DFT results

| formula | symmetry | measured | theory | remark | result |
|---|---|---|---|---|---|
| niobium(IV) telluride | P-6m2, hexagonal | - | r²SCAN+rVV10 | the magnetic order is undecided | maximum local magnetic moment 0.62 Bohr magnetons; saturation magnetic polarisation Js 0.06 T; abs((N_↑ − N_↓)/(N_↑ + N_↓)) at EF 25 %; FM stabilisation energy against the most favourable competing order 0.0 meV per magnetic atom |
| V2NiS4 | C2/m, monoclinic | - | DFT (r2SCAN) | - | maximum local magnetic moment 1.57 Bohr magnetons; saturation magnetic polarisation Js 0.21 T; abs((N_↑ − N_↓)/(N_↑ + N_↓)) at EF 100 %; FM stabilisation energy against the most favourable competing order -61 meV per magnetic atom |
| Cs2Rb4O | I4/mmm | - | DFT (r2SCAN) | the magnetic order is undecided | maximum local magnetic moment 0.02 Bohr magnetons; saturation magnetic polarisation Js 0.01 T; abs((N_↑ − N_↓)/(N_↑ + N_↓)) at EF 3 % |
| Pd4Fe3 | C2/m, monoclinic | - | DFT (r2SCAN) | - | maximum local magnetic moment 3.29 Bohr magnetons; saturation magnetic polarisation Js 1.26 T; abs((N_↑ − N_↓)/(N_↑ + N_↓)) at EF 54 %; FM stabilisation energy against the most favourable competing order 19 meV per magnetic atom |
| Fe17Tm2C3 | R-3m, rhombohedral | - | DFT (r2SCAN) | 4f moments left out | maximum local magnetic moment 3.00 Bohr magnetons; saturation magnetic polarisation Js 1.80 T; abs((N_↑ − N_↓)/(N_↑ + N_↓)) at EF 39 %; FM stabilisation energy against the most favourable competing order 141 meV per magnetic atom |
| calcium manganese oxide | Pnma, orthorhombic | ordered moment 2.6 μB (for Mn) | DFT (r2SCAN) | - | maximum local magnetic moment 2.41 Bohr magnetons; saturation magnetic polarisation Js 0.00 T; FM stabilisation energy against the most favourable competing order -42 meV per magnetic atom |
| VCu2O5 | C2/m, monoclinic | - | r²SCAN+U | the magnetic order is undecided | maximum local magnetic moment 0.55 Bohr magnetons; saturation magnetic polarisation Js 0.11 T; FM stabilisation energy against the most favourable competing order 0.0 meV per magnetic atom |
| ScMgGa2 | P4/mmm | - | DFT (r2SCAN) | - | maximum local magnetic moment 0.31 Bohr magnetons; saturation magnetic polarisation Js 0.00 T; abs((N_↑ − N_↓)/(N_↑ + N_↓)) at EF 0.00 %; FM stabilisation energy against the most favourable competing order -13 meV per magnetic atom |